Simulation summary

Task: estimate the HSE06 result for strontium hafnium platinum oxide (Sr2HfPtO6) (C2/m, monoclinic) (at 5 GPa).
Answer: calculated band gap 3.61 eV

Task: estimate the optPBE-vdW result for intermetallic Nb2Pd (P4/nmm, tetragonal).
Answer: N(E) within ~0.2 eV of EF 0.867 states/eV per atom

Q: What does r2SCAN give for cesium thallium chloride (Cs2TlCl5) (I4mm, tetragonal) (under uniaxial strain of -0.75% in the [110] direction)?
A: The volume per atom is 36.9 A^3/atom.
Experiment gives unstrained Cs2TlCl5 (Pnma) a volume of 32.49 Å³/atom (diffraction).

Q: What does PBEsol give for chromium nickel telluride (Cr5NiTe8) (P2/m, monoclinic)?
A: The net magnetization is 1.02 μ_B/atom.

Task: estimate the PBEsol result for molybdenum iron iridium germanide (MoFeIrGe) (F-43m, cubic) (remark: not the ground state).
Answer: calculated band gap 0.00 eV

Task: estimate the RS-DDH result for PbZnS2O8 (P-3).
Answer: calculated band gap 7.60 eV

Task: estimate the rVV10 result for C4H10N4O2 (P-1, triclinic) (at 1 GPa) (remark: doubtful: the cells may differ in a second way, such as a distortion that only some of them made, so their differences needn't come from the stated change).
Answer: effective mass of electrons 1.90 m_e

Task: estimate the r2SCAN result for chromium palladium arsenide (CrPd3As2) (Ibam, orthorhombic).
Answer: heat of formation -0.28 eV atom⁻¹

Task: estimate the MS-B86bl result for C2 Sb1 Sn1 Zr4 (P-6m2, hexagonal) (at 9 GPa).
Answer: volume per atom 16.9 A^3/atom

Task: estimate the MACE-MPA-0 (machine-learned potential) result for titanium tantalum cobalt germanide (Ti3TaCo4Ge4) (Pmm2, orthorhombic).
Answer: volume per atom 13.9 A^3/atom

Q: What does PBEsol give for intermetallic YHf2Al4 (I4/mmm, tetragonal) ((001) biaxial strain, ε = -1.6%)?
A: The volume per atom is 19.4 A^3/atom.

Q: What does r2SCAN give for Pt2Te (P63/mmc)?
A: The heat of formation is -0.19 eV atom⁻¹.

Q: What does MACE-MPA-0 (machine-learned potential) give for intermetallic BaRh2Sn (R-3m, rhombohedral)?
A: The volume per atom is 26.0 A^3/atom.

Task: estimate the PET-OMat-S (machine-learned potential) result for intermetallic Hf4FeCu3 (Pmmm, orthorhombic) ((001) biaxial strain, ε = +1.6%).
Answer: volume per atom 16.8 A^3/atom

Task: estimate the EV93 result for Au1 Cu1 O1 S1 (R3m, rhombohedral).
Answer: N(E) within ~0.2 eV of EF 0.564 states/eV per atom and mean magnitude of the group velocity on the Fermi surface 2.944 10⁵ m/s

Q: What does MACE-MPA-0 (machine-learned potential) give for Fe2PtAgNi4 (P4/mmm)?
A: The lowest zone-centre optic mode frequency (negative when imaginary) is 110.3 1/cm.

Q: What does rVV10 give for C26H16O2 (P2_1/c, monoclinic) ((010) biaxial strain, ε = +3%)?
A: The directional harmonic mean hole mass ⟨1/mh*⟩⁻¹ is 2.043 m_e, the strain energy Es is 0.864 meV per atom and the average in-plane stress (σxx + σyy)/2 (tensile > 0) is 0.435 GPa.

Task: estimate the r²SCAN+D3(BJ) result for C5H10N2O5 (C2/c, monoclinic) (at 0.5 GPa).
Answer: volume per atom 8.3 A^3/atom
Experiment gives C5H10N2O5 (C2/c) at ambient pressure a volume of 8.90 Å³/atom (150 K, diffraction).

Task: estimate the rSCAN result for body-centered cubic V (ε = +2.25% along [111], all other strain components zero).
Answer: N(E) within ~0.2 eV of EF 1.705 states/eV per atom and mean magnitude of the group velocity on the Fermi surface 4.021 10⁵ m/s

Task: estimate the PBEsol result for gold indium gallium selenide (AuInGa4Se8) (P-42m, tetragonal) (remark: doubtful: the gap is so narrow that the bands may be crossed or inverted).
Answer: calculated band gap 0.13 eV

Task: estimate the PBEsol result for tungsten titanium chromium carbide (WTiCrC3) (P3m1, trigonal).
Answer: net magnetization 0.08 μ_B/atom

Task: estimate the HSE06 result for Sc2IrNi2Pt (C2/c).
Answer: N(E) within ~0.4 eV of EF 0.597 states/eV per atom

Q: What does HSE06 give for molybdenum aluminum oxide (MoAlO2) (R-3m, rhombohedral) (at 16 GPa)?
A: The calculated band gap is 0.00 eV.

Task: estimate the vdW-DF-cx result for potassium barium cadmium selenide (K2BaCd2Se4) (C2/m, monoclinic) (remark: doubtful: it includes the strain energy of another functional's geometry).
Answer: heat of formation -1.23 eV atom⁻¹